DFT results

Within PBE+D3(BJ), WTi2ReS8 (No. 187) (-0.8% biaxial strain in the (0001) plane) is found to have a strain energy per atom of 1.965 meV atom⁻¹ and a ⟨σ_∥⟩ (tension positive) of -1.893 GPa.
Within WC, delafossite YCuO2 (No. 166) is found to have a volume of 15 Å³ per atom.
bcc Fe (Im-3m) was studied in PBE, where its volume equals 11 Å³ per atom. When it is measured, the volume is 11.78 Å³/atom (298 K, diffraction).
Ga2AlN2As (No. 156) (+1.2% uniaxial strain along [11-20]) was studied in MACE-MPA-0 (machine-learned potential), where its volume equals 14 Å³ per atom.
Within PBE+D3(BJ), Y2Bi2NCl (No. 156) is found to have a D(E) averaged from about 0.4 eV below to about 0.4 eV above E_F of 0.560 states/eV per atom.
Within PBEsol, CdZn3SSe3 (No. 160) (remark: doubtful) is found to have a ⟨ε_∞⟩ of 7.280 and a long-wavelength index of refraction (isotropic average) of 2.698.
GeSiCSn (Pmm2) (at 16 GPa) was studied in PBE, where its D(E) averaged from about 0.2 eV below to about 0.2 eV above E_F equals 0.230 states/eV per atom and its average Fermi velocity equals 8.897 10⁵ m/s.
orthorhombic magnesium germanium nitride (No. 33) (+3% biaxial strain in the (001) plane) was studied in PBEsol, where its computed direct band gap equals 2.259 eV. Measurements on MgGeN2 (Pna21) find a band gap of 4.28 eV (film, optical transmittance).
Within PBEsol, In2Al3As5 (No. 5) (-0.5% biaxial strain in the (001) plane) is found to have a directionally averaged hole effective mass (harmonic mean) of 0.160 m_e, a strain energy per atom of 0.451 meV atom⁻¹ and a ⟨σ_∥⟩ (tension positive) of -0.570 GPa.
Within r2SCAN, dhcp palladium is found to have a compression modulus of 185 GPa. As measured, Pd (Fm-3m) has a bulk modulus of 195 GPa (corrected for zero-point effects).
Co2Cu (No. 164) was studied in PET-OMat-S (machine-learned potential), where its second-order elastic constant C44 equals 64.66 GPa, its Hill-averaged Poisson ratio equals 0.306, its polycrystalline P-wave velocity equals 5.563 km/s, its S-wave velocity of the polycrystalline material equals 2.941 km/s and its θ_D from the mean sound velocity equals 437.8 K.
PtCoNi2Si4 (No. 6) (+1.6% uniaxial strain along [010]) was studied in GFN1-xTB (tight binding) (remark: doubtful: it relaxed to a cell whose proportions differ from the given one's by over 8%), where its volume equals 14 Å³ per atom.
Sb4SeS (No. 156) was studied in rev-vdW-DF2, where its ΔH_f equals -0.1 eV per atom.
ScNbAs2 (No. 187) (at 7.5 GPa) was studied in PBEsol, where its volume equals 18 Å³ per atom.
Within HSE06@PBE, CdZnTe2 (I-42d) is found to have a computed band gap of 1.5 eV.
Li2FeCoP2 (No. 115) (-1% biaxial strain in the (001) plane) was studied in PBEsol (remark: doubtful: the average over energy may be far from the value at the Fermi level itself, and can even change the other way), where its D(E) averaged from about 0.2 eV below to about 0.2 eV above E_F equals 0.236 states/eV per atom.
cubic zirconia (No. 225) was studied in PBEsol, where its calculated density equals 6.302 g/cm^3, its mean nearest-neighbour distance equals 2.193 Å, its lattice constant a equals 5.064 Å and its average of the 8 shortest interatomic distances from the Zr site equals 2.193 Å. In the lab, it shows a density of 5.9 g/cm³ (cubic, stabilised with CaO) and a = 5.09 Å (fluorite, 298 K).
RbCdF3 (rubidium cadmium fluoride) (No. 221) was studied in PBE, where its lowest zone-centre optic mode frequency (negative when imaginary) equals 56.44 1/cm, its ⟨ε_∞⟩ equals 2.388, its long-wavelength index of refraction (isotropic average) equals 1.545 and its birefringence (n_e − n_o) equals 0.000.
Nb3Mo (No. 225) was studied in MACE-MPA-0 (machine-learned potential), where its second-order elastic constant C11 equals 347.5 GPa, its second-order elastic constant C12 equals 129.8 GPa and its second-order elastic constant C44 equals -0.79 GPa.
Within PBE, YAl3O6 (No. 146) (on the lattice of InAl3O6) is found to have a mean nearest-neighbour distance of 1.908 Å and an average of the 6 shortest interatomic distances from the Y site of 2.296 Å.
Ga2B3P5 (No. 44) (+1.2% uniaxial strain along [001]) was studied in PBE (remark: doubtful: the gap is so narrow that the bands may be inverted), where its effective mass of electrons equals 0.33 m_e.
Within PBE, Cu2HgSiSe4 (No. 82) (-1.6% biaxial strain in the (001) plane) is found to have a computed band gap of 0.0 eV.
Within LDA, GeZrN2 (P-6m2) is found to have a volume of 12 Å³ per atom.
Within GW (G0W0@PBE), cubic PbTiO3 (Pm-3m) (at 4 GPa) is found to have a computed band gap of 3.1 eV.
HfWO4 (No. 123) was studied in PBEsol, where its lattice constant a equals 3.540 Å, its unit-cell edge length c equals 4.867 Å, its calculated density equals 11.61 g/cm^3, its mean nearest-neighbour distance equals 2.131 Å, its minimum first-shell coordination distance d_min of Hf equals 2.175 Å and its first-shell Hf bond distance (max.) equals 2.175 Å.
Mo3Ti4N7 (No. 12) was studied in optB86b-vdW, where its D(E) averaged from about 0.4 eV below to about 0.4 eV above E_F equals 0.388 states/eV per atom.
Within AM05, C15 CaNi2 (Fd-3m) is found to have a D(E) averaged from about 0.2 eV below to about 0.2 eV above E_F of 0.944 states/eV per atom.
moissanite-6H (silicon carbide) was studied in PBEsol (remark: doubtful: it includes the strain energy of another functional's geometry), where its ΔH_f equals -0.3 eV per atom. When it is measured, the formation enthalpy is -65.2 kJ/mol (6H, 298 K).
In2GaAlO6 (No. 187) (+3% uniaxial strain along [11-20]) was studied in PBE+D4, where its computed band gap equals 2.0 eV.
Cu2PbO2 (No. 15) (-1.5% biaxial strain in the (010) plane) was studied in r2SCAN, where its strain energy per atom equals 2.077 meV atom⁻¹ and its ⟨σ_∥⟩ (tension positive) equals -1.390 GPa.
Within PBEsol, CoNi3Ge4 (No. 6) (-3% uniaxial strain along [001], other dimensions held) is found to have a computed band gap of 0.0 eV.
Mg2Zn3S4Se (No. 160) (+4.5% biaxial strain in the (0001) plane) was studied in PBEsol, where its volume equals 22 Å³ per atom.